formula & symmetry & system & lab value & functional & remark & WF [eV] \\
\hline
(11$\bar{2}$0) NbMoN$_{2}$ surface & P$\bar{6}$m2, #187 & 4.4 Å thick & - & AM05 & - & 3.72 \\
(1 1 0) B2 AuMg surface & - & 4.6 Å thick & - & PBE+D3(BJ) & - & 3.90 \\
(0 1 0) IrPtSi$_{2}$ surface & Pmc2$_{1}$, #26 & 6.0 Å thick & - & DFT-LDA & - & 3.72 \\
titanium nitride (TiN) & - & (0 0 1)-oriented surface, 4.2 Å thick & TiN (Fm-3m): work function = 4.7 eV & GGA-PBE & - & 2.64 \\
(1 1 0) face-centered cubic cobalt surface & - & 5.0 Å thick & Co (fcc, Fm-3m): work function = 5 eV & r²SCAN & - & 4.50 \\
VCr2SeSTe4 & - & two-dimensional crystal & - & GGA-PBEsol & not the ground state; doubtful & 4.93 \\
niobium (Nb) & - & (1 1 1)-oriented surface, 5.7 Å thick & work function = 4.37 eV (single crystal, (111) face, recommended from several methods) & optB88-vdW & - & 3.85 \\
(0 1 0) Rh$_{2}$Sn surface & Pnma, #62 & 6.3 Å thick & - & revPBE & - & 4.26 \\
gold (Au) & Im$\bar{3}$m, #229 & (1 1 0)-oriented surface, 9.2 Å thick & Au (fcc, (110) 1x2 reconstructed, Fm-3m): work function = 5.28 eV ((110) face, UPS secondary electron cut-off) & GGA-PBE & - & 5.12 \\
Al$_{2}$TeSe & - & Sn atom occupying an Al lattice site (next to 1 Al and 3 Te) in a sheet, 1 out of 18 & - & GGA-PBE & doubtful & 3.92 \\
(0 0 1) Fe$_{3}$Ni$_{2}$ surface & Immm, #71 & 20.0 Å thick & - & GGA-PBE & - & 4.44 \\
nickel monosilicide (NiSi) & Pmmn, #59 & (0 0 1)-oriented surface, 14.0 Å thick & NiSi (Pnma): work function = 4.84 eV (approximate value) & RPBE & - & 4.52 \\